Computed values

* Mo2WPd3AlGe2 (space group Pm): DFT (PBEsol) atomic volume 14.9 Å³/atom
* CHf2Pt6 (space group Fm-3m, no. 225): WC mean density of states in a window of roughly ±0.2 eV centred on E_F 0.696 states/eV per atom
* IrIn2 (space group Fddd), -0.75% uniaxial strain along [100]: MACE-MPA-0 (machine-learned potential) atomic volume 20.4 Å³/atom
* Au2B2S2SeTe (space group C2, no. 5): DFT (PBEsol) modulus of rigidity (Hill average) 37.27 GPa, Hill-averaged Young's modulus 93.09 GPa, ν_VRH 0.249, v_L (polycrystal) 3.787 km s⁻¹, polycrystalline transverse sound velocity 2.190 km s⁻¹
* MgSSe4Zn4 (space group R3m, no. 160): GW (G₀W₀@r²SCAN) calculated lowest direct band-gap energy E_dir 2.856 eV
* ClEu2H3 (space group P-3m1, no. 164), biaxially strained by +2.4% in the (0001) plane: DFT (PBEsol) out-of-plane strain ε_⊥ for the (0001) orientation -1.530 %
* Al6CoCu3 (space group P3m1, no. 156): SevenNet-0 (machine-learned potential) heat of formation -0.31 eV per atom
* BiLi3O4 (space group I-43m, no. 217), with the lattice vectors of Li3NbO4: DD-RSH-CAM calculated electronic band gap 4.38 eV
* Hf4Mn (space group Ibam, no. 72): PET-OMat-S (machine-learned potential) atomic volume 20.6 Å³/atom
* Mg4S2I3Br (space group Cm): r²SCAN+D3(BJ) bulk modulus B_0 27 GPa
* HfO4Si (space group Cmmm, no. 65): mBJ electron effective mass 0.62 m_0
* Pb3Mg2S5 (space group R3m): r²SCAN+rVV10 harmonic average of the effective mass of holes over crystal directions 0.928 m_0
* LuO3Sc (space group R3m, no. 160): B3LYP calculated electronic band gap 4.93 eV
* Na2BeSnP2 (space group P3m1): SevenNet-l3i5 (machine-learned potential) modulus of rigidity (Hill average) 19.52 GPa, Hill-averaged Young's modulus 50.71 GPa, elastic constant C11 111.2 GPa, elastic constant C12 44.18 GPa, elastic constant C13 14.78 GPa, elastic constant C33 50.03 GPa
* Se3Te2 (space group Cc, no. 9), biaxially strained by +3.6% in the (001) plane: DFT-LDA calculated electronic band gap 0.72 eV [observed: Te0.4Se0.6 (alloy, P3121): band gap = 1.25 eV (film, transmittance and reflectance)]
* AlCu2Ta (space group P4/mmm, no. 123): PET-OMat-S (machine-learned potential) elastic constant C44 120.0 GPa, ν_VRH 0.314, v_L (polycrystal) 4.889 km s⁻¹, polycrystalline transverse sound velocity 2.548 km s⁻¹, Θ_D (elastic) 352.1 K
* O3PbZr (space group Amm2, no. 38): r2SCAN meta-GGA atomic volume 14.7 Å³/atom [observed: volume = 14.36 Å³/atom (diffraction)]
* Ca2MnO6Sb (space group C2/m, no. 12): DFT (PBEsol) (remark: not the ground state; doubtful: the gap is so narrow that the bands may be inverted) harmonic average of the effective mass of holes over crystal directions 1.639 m_0
* CoO4V (space group Cmmm, no. 65), biaxially strained by -2% in the (100) plane: DFT (PBEsol) atomic volume 8.7 Å³/atom
* O8Pb5Sn3 (space group Cm, no. 8): HSE06 hybrid DFT density 7.896 g cm⁻³, average distance from each atom to its closest neighbor 2.179 Å, unit-cell parameter a 11.40 Å, unit cell dimension b 9.147 Å, cell length c 8.129 Å, cell angle beta (conventional cell) 131.1 degrees
* Ge2Pb3Sn5 (space group R3m, no. 160): MACE-MPA-0 (machine-learned potential) modulus of rigidity (Hill average) 8.99 GPa, Hill-averaged Young's modulus 24.78 GPa, elastic constant C11 45.43 GPa, elastic constant C12 27.93 GPa, elastic constant C13 26.16 GPa, elastic constant C33 54.73 GPa
* C26H16O2 (space group P21/c, no. 14): B1WC calculated lowest direct band-gap energy E_dir 2.683 eV
* CaP2SrZn (space group Cmc21, no. 36), biaxially strained by -2% in the (001) plane: HSE06 hybrid DFT calculated lowest direct band-gap energy E_dir 1.874 eV, energy relative to the unstrained structure 7.215 meV/atom, average in-plane normal stress (+ tensile, − compressive) -2.446 GPa
* VCr5 (space group Cmmm): rev-vdW-DF2 mean density of states in a window of roughly ±0.2 eV centred on E_F 0.595 states/eV per atom